LDA run on 1T-TaSe2 finished: volume = 20.4 Å³ per atom [experimental value: TaSe2 (P63/mmc): volume 21.75 Å³/atom (diffraction)]
HSE06 run on BaCd3Sn4P8 (P-4, tetragonal) finished: calculated Eg (with SOC) = 1.01 eV
r2SCAN run on Hf7C5Cl4 (P3m1) finished: volume = 16.2 Å³ per atom
the Bethe-Salpeter equation (on r2SCAN's bands) run on CsMoOBr3F2 (P-1, triclinic) finished: S1 exciton binding energy (BSE) = 1.356 eV, energy of the first bright exciton relative to the lowest singlet exciton = 117 meV, offset above S1 of the lowest singlet exciton that is not optically dark = 117 meV, total oscillator strength per unit volume of the lowest-energy bright exciton = 0.14 per nm³, polarization-maximized oscillator strength of the lowest bright excitonic transition = 0.4 per nm³, singlet–triplet energy gap ΔEST = 487.0 meV